Computed values

Within r²SCAN+rVV10, Ag2InAlTe4 (I-4) is found to have a √⟨u_c²⟩ of Te at 298 K of 0.135 Å and an rms vibrational amplitude of tellurium in a direction perpendicular to c at 298 K of 0.128 Å.

Within r²SCAN + SOC, hole-type charge carriers in samarium ditelluride (P4/nmm) (remark: The undoped crystal's own electrons and holes change the coefficient by 10 μV/K or more up to 10²⁰ per cm³ at 300 K, up to 10²¹ at 600 K and up to 10²¹ at 900 K, and the second set's often at heavier doping and lower temperature too. Those values hang on the overlap, and on giving electrons and holes the same relaxation time. r2SCAN can close a real gap) is found to have a Seebeck coefficient α for a doping density of 1e+18/cm³ at 300 K of 1 μV K⁻¹, a Seebeck coefficient α for a doping density of 1e+19/cm³ at 300 K of 1 μV K⁻¹, a Seebeck coefficient α for a doping density of 1e+20/cm³ at 300 K of 1 μV K⁻¹ and a Seebeck coefficient α for a doping density of 1e+21/cm³ at 300 K of 1 μV K⁻¹.

Within DFT (r2SCAN), alpha-cadmium diphosphide is found to have a mean coefficient of linear thermal expansion at 100 K of 2.8 ×10⁻⁶ K⁻¹, a mean coefficient of linear thermal expansion at 200 K of 5.6 ×10⁻⁶ K⁻¹, a mean coefficient of linear thermal expansion at 300 K of 6.7 ×10⁻⁶ K⁻¹, a mean coefficient of linear thermal expansion at 400 K of 7.2 ×10⁻⁶ K⁻¹, a mean coefficient of linear thermal expansion at 500 K of 7.5 ×10⁻⁶ K⁻¹ and a mean coefficient of linear thermal expansion at 700 K of 7.7 ×10⁻⁶ K⁻¹.

Within DFT (r2SCAN), SrMnN3 (Cmcm) is found to have a mean atomic volume of 14 Å³ per atom.

La2MgIrO6 (P21/c) was studied in DFT (r2SCAN), where its r.m.s. amplitude of vibration of iridium parallel to the a axis at 298 K equals 0.052 Å, its square root of the b-axis mean-square displacement of Ir at 298 K equals 0.055 Å, its √⟨u_c²⟩ of Ir at 298 K equals 0.053 Å, its r.m.s. amplitude of vibration of oxygen parallel to the a axis at 298 K equals 0.081 Å, its square root of the b-axis mean-square displacement of O at 298 K equals 0.087 Å and its √⟨u_c²⟩ of O at 298 K equals 0.085 Å.

Within DFT (r2SCAN), YSnF7 (P21/c) is found to have a mean atomic volume of 15 Å³ per atom. Measurements on YSnF7 (P21) find a volume of 14.43 Å³/atom (293 K, diffraction).

calcium pyrotantalate (Cmc21) was studied in DFT (r2SCAN), where its position of the strongest Raman peak equals 821 1/cm, its area percentage of the strongest Raman peak equals 16, its Raman scattering efficiency of the most intense mode equals 130 ×10⁻⁹ per cm per sr, its total Raman scattering efficiency equals 830 ×10⁻⁹ per cm per sr and its isotropic average of the electronic dielectric tensor equals 4.17.

Within r²SCAN+rVV10 and r²SCAN, tripotassium tetrathiovanadate (Pnma) is found to have a conduction-band Fröhlich electron–phonon coupling constant of 5.55, a Fröhlich coupling constant α for holes of 4.13, a hole polaron stabilization energy of 100 meV, a polaron-renormalized hole effective mass of 4.9 mₑ and an effective longitudinal optical phonon frequency of 23 meV.

BaPt2S3 (P41212) was studied in DFT (r2SCAN), where its ordinary index of refraction no (E ⊥ c) equals 2.661 and its refractive index for light polarized along the c axis equals 2.970.

Within DFT (r2SCAN), CrN2 (P-6m2) is found to have a phonon free energy at 50 K of 113 meV/atom, a phonon free energy at 100 K of 112 meV/atom, a phonon free energy at 200 K of 110 meV/atom, a phonon free energy at 298 K of 104 meV/atom, a phonon free energy at 600 K of 60 meV/atom and a phonon free energy at 1000 K of -49 meV/atom.

ZrTi2Ni2Pd2As4 (Pm) was studied in r²SCAN + SOC (remark: The undoped crystal's own electrons and holes change the coefficient by 10 μV/K or more up to 10²⁰ per cm³ at 300 K, up to 10²¹ at 600 K and up to 10²¹ at 900 K, and the second set's often at heavier doping and lower temperature too. Those values, of which some even have their sign reversed, hang on the overlap, and on giving electrons and holes the same relaxation time. r2SCAN can close a real gap. HSE06 gives these bands no gap), where its intrinsic electrical conductivity in the most conductive direction divided by the relaxation time at 300 K equals 19 ×10¹⁸ per Ω m s, its intrinsic electrical conductivity in the most conductive direction divided by the relaxation time at 600 K equals 26 ×10¹⁸ per Ω m s, its intrinsic electrical conductivity in the most conductive direction divided by the relaxation time at 900 K equals 34 ×10¹⁸ per Ω m s, its electrical conductivity divided by relaxation time (undoped, second-best conducting axis, 300 K) equals 12 ×10¹⁸ per Ω m s, its electrical conductivity divided by relaxation time (undoped, second-best conducting axis, 600 K) equals 18 ×10¹⁸ per Ω m s and its electrical conductivity divided by relaxation time (undoped, second-best conducting axis, 900 K) equals 22 ×10¹⁸ per Ω m s.

SrAsF5 (Pbcm) was studied in DFT (r2SCAN), where its electronic dielectric constant equals 2.41, its vibrational part of the static dielectric constant equals 10.4, its optical refractive index equals 1.55, its birefringence equals 0.070, its below-gap reflectance equals 0.047 and its electronic polarizability volume equals 7.93 Å³ per formula unit.

Within r²SCAN+rVV10, FeIn2Se4 (I-42m) (at 600 K) is found to have a size of cubic forces relative to harmonic forces in per cent for classical thermal motion of 29, a 100 × τ_4ph⁻¹/τ_total⁻¹ for heat-carrying modes of 23 and a 100 × κC/(κP + κC) of 5.

Within r²SCAN+rVV10, AgInTeSe (R3m) is found to have a mean force-constant self-term for Ag of 71 N/m, a mean force-constant self-term for In of 91 N/m, a mean force-constant self-term for Te of 127 N/m and a mean force-constant self-term for Se of 78 N/m.

BaAgAuGeSe4 (C2) was studied in HSE06 + SOC, where its intrinsic Seebeck coefficient at 600 K with DOS scattering equals 215 μV K⁻¹ and its intrinsic Seebeck coefficient at 900 K with DOS scattering equals 182 μV K⁻¹.

Within DFT (r2SCAN), Ca2BiVO6 (Cmc21) is found to have a centre of the most intense infrared absorption band of 794 1/cm, an IIR of the strongest band of 1276 km/mol, a total IR intensity of 7276 km/mol and a wavenumber of the highest-lying longitudinal polar phonon of 876 1/cm.